Computed values

AuSrP (space group P-6m2) / r2SCAN meta-GGA / volume 23 Å³ per atom
Ga2CoY (space group Cmcm) / HSE06 hybrid DFT / density of states within about 0.2 eV of the Fermi level 0.563 states/eV per atom
Zn2LiNi2Ca (space group P-3m1) / HSE06 hybrid DFT / bulk modulus 58 GPa
Nb2C (space group Pnnm) / r2SCAN meta-GGA / formation energy -0.6 eV per atom [experiment: Nb2C (phase not stated): formation enthalpy = -190 kJ/mol (298 K)]
ZnCdSSe (space group Cm), +0.5% biaxial strain in the (001) plane / HISS / computed smallest direct gap 2.555 eV [experiment: Cd0.5Zn0.5S0.5Se0.5 (wurtzite, P63mc): band gap = 2.43 eV (film, 300 K, optical transmission)]
Cd4SbAsI2 (space group I-4) / AM05 / formation energy -0.3 eV per atom
SnLu2N (space group R-3m) / DFT (PBEsol) / density of states within about 0.2 eV of the Fermi level 0.252 states/eV per atom / mean Fermi velocity 6.708 10⁵ m/s / shear modulus (Hill average) 69.95 GPa / Young's modulus (Hill average) 173.3 GPa / elastic constant C11 211.5 GPa / elastic constant C12 51.85 GPa
RuIrMn2Y2Ge4 (space group C222) / DFT (PBEsol) / density of states within about 0.4 eV of the Fermi level 0.574 states/eV per atom / spin polarisation near the Fermi level -20.76 % / shear modulus (Hill average) 67.05 GPa / Young's modulus (Hill average) 173.7 GPa / highest zone-centre vibration of the computed cell 303.8 cm⁻¹ / largest spin moment on one atom 2.746 μB
CdZn3Mg2Se4Te2 (space group P1) / HSE06 hybrid DFT / computed smallest direct gap 2.315 eV
Re2CoZn (space group P4mm) / TPSS / net magnetic moment 0.3 μB per atom
Zn2MgSe2Te (space group Cm) / LMBJ / computed band gap 2.7 eV
Hg3MgTe4 (space group P3m1) / SCAN / computed band gap 0.0 eV